Simulation summary

Calculations on rhombohedral TiAl₂MgO₆ [R3, rhombohedral] with r²SCAN+U, at 300 K with vibrations yield a r2SCAN+U volume at 300 K including vibrational effects of 9.43 A^3/atom. As measured, MoLi4O5 (P-1) has a volume of 8.91 Å³/atom (diffraction). With r²SCAN+U, at 300 K with vibrations, we obtain for triclinic MoLi₄O₅ [P-1, triclinic] a r2SCAN+U volume at 300 K including vibrational effects of 9.07 A^3/atom. Calculations on monoclinic CrLi₂O₃ [C2/m, monoclinic] with r²SCAN+U, at 300 K with vibrations yield a r2SCAN+U volume at 300 K including vibrational effects of 8.46 A^3/atom. Calculations on triclinic Mo₄La₅O₁₆ [P1, triclinic] with r²SCAN+U, at 300 K with vibrations yield a r2SCAN+U volume at 300 K including vibrational effects of 13.49 A^3/atom. Calculations on tetragonal MoPb₂O₄ [P-42₁c, tetragonal] with r²SCAN+U, at 300 K with vibrations yield a r2SCAN+U volume at 300 K including vibrational effects of 17.33 A^3/atom. Calculations on Ni2TiO4 [Fd-3m] with r²SCAN+U, at 300 K with vibrations yield a r2SCAN+U volume at 300 K including vibrational effects of 10.51 A^3/atom.